Simulation summary

At the DFT-PBEsol level, Al1 C2 Mn6 Sn1 (space group P4/mmm) shows a total magnetic moment per atom of 0.69 Bohr magnetons per atom. According to DFT-PBE, Cd1 Mn1 O2 (space group R3̄m) (under 5 GPa pressure) has a total magnetic moment per atom of 1.24 Bohr magnetons per atom. At the AM05 level, Be1 Co2 O3 (space group Imm2) (biaxially strained by -3% in the (001) plane) shows a total magnetic moment per atom of 0.00 Bohr magnetons per atom. At the DFT (LDA) level, L21 MnNi₂Si shows a total magnetic moment per atom of 0.94 Bohr magnetons per atom. According to DFT-HSE06, a two-dimensional crystal of Pt1 S2 Se2 V1 has a total magnetic moment per atom of 0.17 Bohr magnetons per atom. According to DFT-PBEsol, Ni1 Si1 V1 (space group F4̄3m) (fixed TaNiSi cell) has a total magnetic moment per atom of 0.32 Bohr magnetons per atom. At the DFT-r2SCAN level, Sr2NiB6O12 (space group R-3) shows a total magnetic moment per atom of 0.10 Bohr magnetons per atom. At the optB88-vdW level, Be1 Cu4 O6 (space group R3̄m) (remark: doubtful) shows a total magnetic moment per atom of 0.00 Bohr magnetons per atom. According to DFT-PBEsol, Fe2 O5 Sr2 (space group P4/mmm) (opposite spins on successive (100) layers) has a total magnetic moment per atom of 0.16 Bohr magnetons per atom. At the vdW-DF-C09 level, Bi1 O6 Ru2 Ti1 (space group R3) shows a total magnetic moment per atom of 0.10 Bohr magnetons per atom. At the DFT-PBEsol level, B2 Fe5 P1 (space group I4/mcm) (biaxially strained by +1.5% in the (001) plane) shows a total magnetic moment per atom of 1.01 Bohr magnetons per atom. When unstrained B2 Fe5 P1 (tetragonal Cr5B3 type, I4/mcm) is measured, the saturation moment per atom is 1 μB (ceramic, 5 K, SQUID magnetometry). At the DFT (LDA) level, Ba2 La1 O9 Ru3 (space group P3̄m1) shows a total magnetic moment per atom of 0.09 Bohr magnetons per atom.